Simulation summary

Ru<sub>2</sub>SiW (P4/mmm) by rSCAN -> density of states within about 0.2 eV of the Fermi level 0.511 states/eV per atom, mean Fermi velocity 5.693 10⁵ m/s
Ba<sub>2</sub>O<sub>8</sub>Sn<sub>3</sub> (C2/m), +1.5% equibiaxial strain in (001) by PBEsol -> lowest optical phonon at the zone centre (negative if imaginary) 94.36 cm⁻¹
WTaGe2Si2 (Cm) by HSE06 (remark: doubtful: it includes the strain energy of another functional's geometry) -> formation energy -0.2 eV/atom
AlNi<sub>2</sub>Ru<sub>3</sub> (P3m1) by RPA@r2SCAN -> formation energy -0.1 eV/atom
CaLaIrCu (Amm2) by r2SCAN+SOC -> volume 24 Å³/atom
Ca2PI (R3m) by r2SCAN -> hole mass (harmonic mean over directions) 1.075 m_e
CdHgSTe (Pmm2), +0.8% equibiaxial strain in (001) by r2SCAN+rVV10 -> energy relative to the unstrained cell 0.434 meV/atom, mean in-plane stress, positive in tension 0.292 GPa
RhSrZn (P-6m2) by HSEsol -> computed band gap 0.0 eV
aluminium niobate (AlNbO<sub>4</sub>) (C2/c) by HSE06 -> computed smallest direct gap 4.564 eV
stannite copper zinc silicon sulfide (I-42m) by PBEsol -> computed smallest direct gap 1.233 eV; vs measured: Cu2ZnSiS4 (wurtz-stannite, Pmn21): smallest direct gap = 3.32 eV (300 K)
AgAu<sub>4</sub>Ni (P4/mmm), shear strain of +4.5% between the [100] and [001] directions by PBEsol -> density of states within about 0.2 eV of the Fermi level 0.467 states/eV per atom, energy relative to the unstrained cell 5.527 meV/atom, shear stress 2.521 GPa
AuLiSb<sub>2</sub> (C2/m) by PBEsol (remark: doubtful: it relaxed to a cell whose proportions differ from the given one's by over 8%) -> volume 22 Å³/atom
boron phosphide (BP) (P6<sub>3</sub>/mmc) by r2SCAN -> volume 10 Å³/atom; vs measured: BP (F-43m): volume = 11.77 Å³/atom (diffraction)
Nb2AlN (P63/mmc) by PET-OMat-S (machine-learned potential) -> bulk modulus 183 GPa
rhombohedral graphite (C) (R-3m), -3.6% biaxial strain in the (0001) plane by r2SCAN+rVV10 -> volume 8 Å³/atom; vs measured: unstrained C (R-3m): volume = 8.74 Å³/atom (diffraction)
Cu<sub>2</sub>RhTi (I4/mmm) by HSE06 (remark: doubtful: differences from other cells or methods may come from unequal k-meshes, smearings or other settings) -> lowest optical phonon at the zone centre (negative if imaginary) 152.1 cm⁻¹
CrSnO2 (P63/mmc), +1.5% biaxial strain in the (11-20) plane by r2SCAN -> volume 14 Å³/atom
Ge<sub>3</sub>HfN<sub>2</sub>Zr<sub>4</sub> (Fmmm) by MACE-MPA-0 (machine-learned potential) (remark: doubtful: it relaxed to a cell whose proportions differ from the given one's by over 8%; without LO-TO splitting) -> highest zone-center phonon frequency 662 cm-1
molybdenum(IV) sulfide (MoS<sub>2</sub>) (R-3m) by LDA -> computed band gap 0.0 eV
rocksaline MgMoN<sub>2</sub> by HSEsol -> computed band gap 1.2 eV
Ag<sub>2</sub>GaLuSe<sub>4</sub> (I-4) by SCAN -> computed band gap 1.5 eV
Hg3ZnSeTe3 (Cm) by PBEsol -> shear modulus (Hill average) 15.54 GPa, Young's modulus (Hill average) 41.83 GPa, Poisson's ratio (Hill average) 0.346, longitudinal speed of sound in a polycrystal 2.966 km/s, transverse speed of sound in a polycrystal 1.440 km/s, elastic Debye temperature 152.9 K
Cd3HgSn4S4 (Cm) by WC (remark: doubtful: the cells may differ in a second way, such as a distortion that only some of them made, so their differences needn't come from the stated change) -> volume 24 Å³/atom
Ba<sub>3</sub>Nb<sub>2</sub>O<sub>9</sub>Sr (P-3m1) by LDA -> formation energy -3.5 eV/atom
AlB<sub>2</sub>P<sub>3</sub> (P3m1), at the lattice parameters of AlB<sub>2</sub>As<sub>3</sub> by PBEsol (remark: without LO-TO splitting) -> highest zone-center phonon frequency 667 cm-1
vacancy-ordered double perovskite Rb2TiCl6 (Fm-3m) by r2SCAN -> density 2.860 g/cm³, mean distance to the nearest neighbour 2.615 Å, lattice constant a 10.01 Å, mean distance from Cl to its nearest neighbour 2.351 Å; vs measured: density = 2.92 g/cm³ (298 K), a = 9.94 Å (K2PtCl6 type (J1_1))
InPbI2Br (Cm) by BLYP -> formation energy -1.0 eV/atom
AuCuLaPd (Pmmm) by LDA -> volume 19 Å³/atom
CsInO<sub>4</sub>RbY (P2/m) by r2SCAN+D3(BJ) -> mean electron effective mass 0.34 m_e
AlB<sub>2</sub>N<sub>3</sub> (P3m1) by rSCAN -> computed band gap 3.7 eV
nickel monoxide (NiO) (P4<sub>2</sub>/mmc) by PBEsol (remark: without LO-TO splitting) -> highest zone-center phonon frequency 671 cm-1; vs measured: NiO (R-3m): highest zone-centre phonon = 398.6 cm⁻¹ (295 K, infrared reflectivity)
YGa4ScN6 (P3m1) by LDA -> mean electron effective mass 0.22 m_e